Q: What does Stillinger-Weber (force field) give for Zn2SeTe in P3m1 (at 8 GPa)?
A: The average volume per atom is 23.6 Å3/atom.

Q: What does DFT-PBEsol give for BaCuTiO$_{4}$ in #107 (P = 4 GPa)?
A: The mean density of states in a window of roughly ±0.2 eV centred on E$_{F}$ is 0.091 states/eV per atom.

Q: What does rev-vdW-DF2 give for BaSnO$_{2}$ in #129?
A: The mass density is 6.054 g/cm^3, the mean NN distance is 2.406 Å, the a-axis length is 4.369 Å, the unit-cell edge length c is 8.277 Å and the average nearest-neighbor distance at the 4-coordinate Ba site is 2.458 Å.

Q: What does PET-OMat-S (machine-learned potential) give for SnC (tin carbide) in #186?
A: The average volume per atom is 16.4 Å3/atom.

Task: estimate the DFT-PBEsol result for ScInN2 in R-3m (-2.4% biaxial strain in the (0001) plane).
Answer: average volume per atom 11.5 Å3/atom

Q: What does PBE+D3(BJ) give for Sn4S7Se in P3m1 (+1.2% biaxial strain in the (0001) plane)?
A: The a-axis length is 3.733 Å, the unit-cell edge length c is 23.04 Å, the mass density is 4.648 g/cm^3, the mean NN distance is 2.609 Å, the distance from selenium to the closest atom in its first coordination shell is 2.697 Å and the maximum distance from Se to its first-shell neighbors is 2.697 Å.

Q: What does WC give for a sheet of NiClI (remark: without LO-TO splitting)?
A: The top zone-centre optical mode is 234 cm⁻¹.

Task: estimate the DFT (LDA) result for LiF (lithium fluoride) in #225 (uniaxial strain ε = -0.8% along [001]).
Answer: average volume per atom 7.4 Å3/atom
In experiments on unstrained LiF (Fm-3m), the volume is 8.17 Å³/atom (diffraction).